DFT results

Within BLYP, BaCa2MgSi2O8 (space group No. 147) is found to have a volume of 13 Å³ per atom. Experimentally, BaCa2MgSi2O8 (P-3) has a volume of 12.38 Å³/atom (diffraction).

Within PBEsol, Ni2AgSn2 (space group No. 156) is found to have a density of states within about 0.2 eV of the Fermi level of 0.360 states/eV per atom, a shear modulus (Hill average) of 50.01 GPa, a Young's modulus (Hill average) of 132.4 GPa, an elastic constant C11 of 194.8 GPa, an elastic constant C12 of 110.8 GPa and an elastic constant C13 of 75.22 GPa.

Within r2SCAN50, CaIrO3-type magnesium metagermanate is found to have a calculated smallest direct gap of 8.374 eV. In experiments on MgGeO3 (Pbca), the optical gap is 5.68 eV (polycrystal, 295 K, diffuse reflectance).

Within HSE06, tricopper germanide (Cu3Ge) (space group No. 194) is found to have a calculated band gap of 0.0 eV.

Within r²SCAN, Sr2Ru4Ge2AsP (space group Amm2) is found to have a lowest optical phonon at the zone centre (negative if imaginary) of 107.6 cm⁻¹.

Within HSE06, Ag2CuSbTe4 (space group No. 121) (+2% strain along [100], no Poisson relaxation) is found to have an energy relative to the unstrained cell of 2.014 meV/atom and a uniaxial stress, positive in tension of 1.024 GPa.

V3Mo2 (space group No. 166) was studied in r²SCAN, where its density of states within about 0.2 eV of the Fermi level equals 0.813 states/eV per atom.

RbKAuP (space group No. 11) was studied in r2SCAN+D4, where its hole mass (harmonic mean over directions) equals 1.631 m_e.

MgHfIrGa (space group No. 216) was studied in PBEsol, where its lowest optical phonon at the zone centre (negative if imaginary) equals 137.2 cm⁻¹ and its birefringence (extraordinary less ordinary index) equals 0.000.

Cs2InGaH4 (space group No. 38) was studied in PBEsol, where its volume equals 23 Å³ per atom.

Within PBEsol, ZnY2O4 (space group No. 63) is found to have a mean electron mass of 0.38 electron masses.

IrNi2InB (space group No. 123) was studied in optB86b-vdW, where its density of states within about 0.2 eV of the Fermi level equals 0.527 states/eV per atom.

Li2BaAsP (space group No. 107) was studied in PBEsol, where its elastic constant C44 equals 45.10 GPa, its Poisson's ratio (Hill average) equals 0.160, its longitudinal speed of sound in a polycrystal equals 4.816 km/s, its transverse speed of sound in a polycrystal equals 3.065 km/s and its elastic Debye temperature equals 367.9 K.

AuPt2 (space group P-3m1) was studied in WC, where its density of states within about 0.2 eV of the Fermi level equals 1.213 states/eV per atom and its mean Fermi velocity equals 4.071 10⁵ m/s.

Within PBEsol, lanthanum dititanate (La2Ti2O7) (space group No. 12) is found to have an energy of formation of -3.3 eV per atom.

Li3ScBi2 (space group No. 164) was studied in HSE06, where its volume equals 21 Å³ per atom.

Hf3Bi (space group No. 223) was studied in PET-OMAD-S (machine-learned potential), where its energy of formation equals -0.1 eV per atom.

Within SevenNet-0 (machine-learned potential), PbCd5S6 (space group R3) (on the lattice of PbCd5Se6) is found to have a lowest optical phonon at the zone centre (negative if imaginary) of 42.76 cm⁻¹.

Within PBEsol, Fe3Si (space group Fm-3m) is found to have a density of states within about 0.2 eV of the Fermi level of 0.904 states/eV per atom, a mean Fermi velocity of 2.086 10⁵ m/s, a spin polarisation near the Fermi level of 13.19 % and a largest spin moment on one atom of 2.484 μB. When Fe3Si (Fm-3m) is measured, the ordered moment is 1.35 μB (DO3 ordered, for Fe, polarized neutron diffraction).

Within WC, Os3As2 (space group No. 164) is found to have a calculated band gap of 0.0 eV.

Within PBEsol, TiNi5 (space group No. 65) is found to have an energy of formation of -0.3 eV per atom.

Within TPSSh, LiMgRhH6 (space group No. 216) is found to have a calculated smallest direct gap of 4.647 eV.

Mg2Mn2S3Te (space group No. 6) was studied in PBEsol, where its volume equals 20 Å³ per atom.

Within LDA, Al5PSb4 (space group R3m) (at 1.5 GPa) is found to have a volume of 26 Å³ per atom.

Within r2SCAN+D3(BJ)-ATM, Al2SeSI2 (space group No. 2) is found to have an energy of formation of -1.1 eV per atom.

zinc-blende magnesium telluride was studied in HSE06, where its calculated smallest direct gap equals 3.255 eV. As measured, it has a band gap of 3.5 eV (quoted in the Experimental column of Table 1).

ordered ScSb0.2As0.8 (space group No. 71) was studied in PBEsol (remark: without LO-TO splitting), where its top optical phonon equals 298 cm⁻¹.

Ti3S2Se4 (space group No. 164) was studied in r2SCAN+D3(BJ), where its density of states within about 0.2 eV of the Fermi level equals 0.235 states/eV per atom.

Within evGW0@r2SCAN, Ba6MoWO12 (space group No. 148) is found to have a calculated band gap of 4.5 eV.

ScBiO3 (space group No. 9) (-3% biaxial strain parallel to (001)) was studied in r²SCAN, where its lowest optical phonon at the zone centre (negative if imaginary) equals 43.75 cm⁻¹.

Within SevenNet-0 (machine-learned potential), BiSbNb2O8 (space group No. 82) is found to have a highest zone-centre vibration of the computed cell of 746.3 cm⁻¹.

GaAl6N4As3 (space group No. 160) was studied in SevenNet-0 (machine-learned potential) (remark: doubtful: it relaxed to a cell whose proportions differ from the given one's by over 8%), where its energy of formation equals -0.6 eV per atom.